Within HSE, hexagonal Cd3 P3 Pr1 (P63/mmc) is found to have a ρ of 5.61 g/cm³ and a signed distance to the hull of all other phases (positive above) of -19 meV per atom.

Within r2SCAN+rVV10, Ag2InAlSe4 (I-4) is found to have a max. principal κ_L (300 K, BTE, r2SCAN) of 0.54 W/m·K.

When MgSiAs2 (I-42d) is measured, the band gap is 1.83 eV. chalcopyrite MgSiAs2 (I-42d) was studied in HSE06+D3, where its calculated smallest valence-to-conduction band separation at the same k-point equals 1.68 eV, its ρ equals 3.74 g/cm³ and its signed distance to the hull of all other phases (positive above) equals -5 meV per atom.

β-NaFeO2-type MgSnN2 was studied in r²SCAN, where its hydrostatic charge constant (d_h) equals 1.1 pC/N, its minimum principal piezoelectric strain coefficient for a field along the polar axis equals -4.3 pC/N, its maximum shear-mode piezoelectric charge coefficient equals 11.2 pC/N and its highest piezoelectric coupling k² for thickness-shear vibration equals 9.1 %.

Within r²SCAN, CdGaSbTe (R3m) (temperature: 300, grain: 20) is found to have a max. principal κ_L (300 K, BTE, r2SCAN) of 8.14 W/m·K, a κ_L (avg., isotopically pure, 300 K, r2SCAN-BTE) of 7.72 W/m·K, a Γ_4ph/Γ_total of heat-carrying phonons at 300 K (r2SCAN, BTE) of 19.6 %, a phonon mean free path at 50% cumulative lattice thermal conductivity at 300 K (BTE, r2SCAN) of 63.0 nm, a κ_ph,a (300 K, r2SCAN BTE) of 8.14 W/m·K and a BTE-calculated b-direction phonon thermal conductivity κ_ph at 300 K in r2SCAN of 8.14 W/m·K.

orthorhombic Ca3 Mg1 Se4 (Cmmm) was studied in r²SCAN, where its ρ equals 3.86 g/cm³, its signed distance to the hull of all other phases (positive above) equals 30 meV per atom and its cohesive energy of the solid equals 4.34 eV/atom.

Experiment gives NaCoO2 (R-3m) a thermal conductivity of 37 W/(m K) (in the basal plane, 300 K). O3-NaCoO2 (R-3m) was studied in Boltzmann equation in the hybrid HSE06, where its ratio of coherences' conductivity κ_C to total lattice thermal conductivity at 300 K (Boltzmann equation, HSE06) equals 0.44 %, its maximum-to-minimum directional phonon thermal conductivity ratio at 300 K from HSE06 equals 3.48, its phonon thermal conductivity κ_ph at 300 K in the direction of poorest heat conduction, calculated with HSE06 equals 14.87 W/m·K, its average frequency-normalised phonon broadening at 300 K at the HSE06 level equals 0.7 % and its HSE06-BTE ⟨κ_l⟩ at 300 K equals 39.48 W/m·K.

tetragonal Al3 As2 Cu1 Te2 (P-4m2) was studied in HSE06 with spin-orbit coupling where it matters, over all directions, where its conduction-band effective mass equals 0.41 m0.

Within r²SCAN, the (010) surface of Cu3Se2S (Cmcm) is found to have a surface energy γ of 0.4 J/m².

Within HSE, CaV3O5 (Cmcm) is found to have a calculated smallest valence-to-conduction band separation at the same k-point of 0.83 eV.

monoclinic Ag2 Ge1 In2 S6 (Cc) was studied in r2SCAN+rVV10, where its compression modulus equals 40 GPa.

Within r²SCAN, the triclinic O10 Sn4 Zr1 (100) surface (P-1) is found to have a surface energy γ of 1.4 J/m².

The (100) surface of Ca3Ga2Ge3O12 (Ia-3d) was studied in r²SCAN (remark: may be polar), where its surface energy γ equals 1.5 J/m².

α-NiMoO4 (C2/m) was studied in r²SCAN, where its compression modulus equals 142 GPa.

The (110) surface of η-Mn3N2 (I4/mmm) was studied in r²SCAN, where its workfunction equals 3.5 eV.

The (130) surface of Zn5In2Te8 (C2) was studied in r2SCAN+rVV10, where its surface energy γ equals 0.5 J/m².

When Ba2CoWO6 (Fm-3m) is measured, the volume is 13.30 Å³/atom (diffraction). Within r²SCAN, Ba2CoWO6 (Fm-3m) is found to have a volume per atom of 13 Å3/atom.

β-PtO2 was studied in Boltzmann equation in the hybrid HSE06, where its ratio of coherences' conductivity κ_C to total lattice thermal conductivity at 300 K (Boltzmann equation, HSE06) equals 0.17 %, its κ_L,max/κ_L,min at 300 K (HSE06, BTE) equals 1.87, its lowest directional lattice thermal conductivity at 300 K from the Boltzmann transport equation with HSE06 equals 62.41 W/m·K, its average fractional linewidth Γ/ω at T = 300 K from the HSE06 phonon BTE equals 0.38 %, its HSE06-BTE ⟨κ_l⟩ at 300 K equals 80.68 W/m·K and its average lattice thermal conductivity at 300 K for a grain size of 20 nm (HSE06) equals 16.32 W/m·K.

tetragonal Cd1 P4 Si2 Zn1 (I-4) was studied in r²SCAN, where its static dielectric constant ε_0 equals 12.

Measurements on Y2Si2O7 (γ, P21/c) find a bulk modulus of 112 GPa (ceramic). Within r²SCAN, Y2Si2O7 (P21/m) is found to have a compression modulus of 116 GPa.

Within r²SCAN, cubic Ba1 F6 K1 Li1 Zn1 (F-43m) is found to have a magnetization M of 0.0 μB/atom.

When Pu2 Si3 (pseudo AlB2 type, P6/mmm) is measured, the density is 8.77 g/cm³ (from X-ray cell). Within r²SCAN, orthorhombic Pu2 Si3 (Fmmm) is found to have a ρ of 8.62 g/cm³, a signed distance to the hull of all other phases (positive above) of 111 meV per atom, a cohesive energy of the solid of 4.62 eV/atom and a density of states at the Fermi level of 0.58 per eV per atom.

Within Boltzmann equation in r2SCAN, monoclinic Cu2 In2 S3 Te1 (C2) is found to have a fraction of the phonon thermal conductivity carried by interband tunneling at 300 K (r2SCAN BTE) of 1.51 %, a κ_L anisotropy (max/min) at 300 K from the r²SCAN phonon BTE of 1.11, a lattice thermal conductivity along the least conductive direction at 300 K (BTE, r2SCAN) of 5.93 W/m·K, an average relative linewidth ⟨Γ/ω⟩ at 300 K from the r2SCAN phonon Boltzmann equation of 2.49 % and an isotropic average of the lattice thermal conductivity tensor at 300 K (Boltzmann transport, r2SCAN meta-GGA) of 6.26 W/m·K.

Within r²SCAN, Cd5TeS4 (I-4m2) is found to have a calculated E_P at the smallest direct gap of 2.99 eV.

Within r²SCAN, trigonal As2 Mo1 Ti1 (P-3m1) is found to have a ΔE_f of -0.6 eV/atom.

Within HSE, tetragonal Al3 Fe1 (P42/mnm) is found to have a lattice thermal conductivity (LTC) along the highest-LTC direction, HSE06-BTE, 300 K of 11.06 W/m·K.

kesterite Cu2ZnSiS4 was studied in HSE06 with independent particles, where its Abbe number from the HSE06 band structure equals 15.5, its electronic dielectric constant ε_∞ (HSE06, IPA) equals 5.86 and its HSE06 absorption coefficient at 248 nm equals 48.62 per μm.

rhombohedral Pb1 S2 Ti1 (R-3m) was studied in r²SCAN, where its shear modulus equals 19 GPa and its Young's modulus equals 52 GPa.

Within r²SCAN, Ag2SiO3 (P212121) is found to have a shear modulus of 19 GPa and a Young's modulus of 55 GPa.

Within r2SCAN+rVV10, In2Te2S (Imm2) is found to have a ΔE_f of -0.5 eV/atom.

As measured, CoSi2 (Fm-3m) has a formation enthalpy of -103 kJ/mol. fluorite-type CoSi2 (Fm-3m) was studied in r²SCAN, where its ΔE_f equals -0.4 eV/atom.

orthorhombic Br1 I2 La1 (Cmc21) was studied in HSE06+D3, where its ΔE_f equals -1.9 eV/atom.